Simulation summary

Compound	Space group	System	Method	Remark	Result	observed
W2MoSiC4	P3m1	P3m1 order with 20% unlike pairs	GGA-PBEsol	-	density of states within about 0.4 eV of the Fermi energy 0.500 states/eV per atom	-
As4N6O	Pnnm	-	HSE06+BSE	-	BSE refractive index at 589 nm 2.133	-
ordered In0.25Ga0.75P	P3m1	-3% (10-10) biaxial strain	LDA	-	hole effective mass mh* harmonically averaged over directions 0.289 m0	-
CO2	Pbcn	-	rVV10	-	relative energy E_rel (reference: Pa-3 structure) 12.72 meV atom⁻¹	-
Ti3Ni3PtP4	Cm	-	GW (G₀W₀@r²SCAN)	-	calculated lowest direct band-gap energy E_dir 1.088 eV	-
BaPd3O4	Cmmm	-	r²SCAN	-	calculated band gap 0.0 eV	-
CuIn3Sb2S2	P-4m2	-	GGA-PBEsol	-	atomic volume 27 Å³/atom	-
TiW2MoCo8	P3m1	-	MACE-MPA-0 (machine-learned potential)	-	E_form -0.1 eV/atom	-
KGaPbS4	I-4	-	SCAN	-	hole effective mass mh* harmonically averaged over directions 1.362 m0	-
Mg2LaTaO6	R-3	+3% uniaxial strain along [11-20]	AM05	-	effective mass of electrons 0.98 m0	-
Fe6GaSn	P-6m2	-	N12	-	total magnetic moment per atom 1.6 μ_B/atom	-
γ-TeO2	-	+2% uniaxial strain parallel to [001]	SG4	-	effective mass of electrons 0.59 m0	-
Cs2NaTiCl6	Fm-3m	external pressure of 6 GPa	optB88-vdW	doubtful: the average over energy may be far from the value at the Fermi level itself, and can even change the other way	density of states within about 0.2 eV of the Fermi energy 0.681 states/eV per atom	-
CaRuO4	I41/amd	-1% biaxial strain in the (001) plane	r²SCAN	-	unit-cell parameter a 7.303 Å; lattice parameter c 6.566 Å; density ρ 3.891 g cm⁻³; average nearest-neighbour interatomic distance 1.865 Å; min. Ru–1NN distance 1.769 Å; longest Ru–neighbour distance in the first coordination sphere 1.769 Å	-
Cd4ZnHgTe6	P1	-	HSE	-	calculated band gap 1.3 eV	-
Cu3FeS4	I-42m	-	HSE	-	total magnetic moment per atom 0.4 μ_B/atom	-
In5GaAs2Sb4	Pm	uniaxial [010] strain of +1%, laterally clamped	r²SCAN	doubtful	density of states within about 0.4 eV of the Fermi energy 0.462 states/eV per atom	-
Ag8Ni	I4/mmm	-	HSE12	-	atomic volume 17 Å³/atom	-
CoNi2Zn	P4mm	-	MVS	-	total magnetic moment per atom 0.7 μ_B/atom	-
Na3Cu3Zn2NiO6	P31m	-	GGA-PBEsol	-	calculated band gap 0.0 eV	-
Cs2PbZn2S4	C2/m	-	r²SCAN	-	strong-absorption onset (α = 10 μm⁻¹) 3.392 eV; spectral reflectance at 589 nm 19.06 %; index of refraction at 589 nm 2.550; extinction coefficient k at 589 nm 0.000; index of refraction at 193 nm 1.757; extinction coefficient k at 193 nm 1.279	-
CsYHgSe3	Cmcm	+0.75% uniaxial strain parallel to [010]	HSE	-	calculated band gap 2.4 eV	unstrained CsYHgSe3 (Cmcm): band gap = 2.54 eV (single crystal, (001) face, single-crystal optical absorption)
LaHfBiO6	P312	-	MACE-MPA-0 (machine-learned potential)	-	atomic volume 15 Å³/atom	-
Au2GaTe3	Cc	-	N12	-	density of states within about 0.4 eV of the Fermi energy 0.403 states/eV per atom	-